First-principles data

- HfPtSe$_4$ (space group No. 10): PET-OMAD-S+D3(BJ) (machine-learned potential) atomic volume 20.7 A^3/atom
- Mo$_2$CB (space group No. 166): LDA D(E) averaged from about 0.2 eV below to about 0.2 eV above E$_F$ 0.350 states/eV per atom, average electron speed at the Fermi level 4.212 10⁵ m/s
- Al₂YLuO₆ (space group P4/mmm), at the lattice parameters of LaYAl₂O₆: PBE electron effective mass m* 0.49 m_0
- CuNi (space group No. 187), at 7.5 GPa: MACE-MPA-0 (machine-learned potential) atomic volume 10.9 A^3/atom
- TiW (space group No. 67): MACE-MPA-0 (machine-learned potential) lowest optical-branch frequency at the BZ center (negative for an imaginary mode) 41.84 1/cm
- TiGeSi (space group No. 26): PBE D(E) averaged from about 0.4 eV below to about 0.4 eV above E$_F$ 0.306 states/eV per atom
- Nb$_4$Co$_7$Cu (space group No. 10): PBE atomic volume 12.8 A^3/atom
- YB$_6$ (space group No. 221): r²SCAN incompressibility 180 GPa; vs expt.: bulk modulus = 165.9 GPa (cubic CaB6-type, 300 K, synchrotron X-ray diffraction in diamond anvil cell)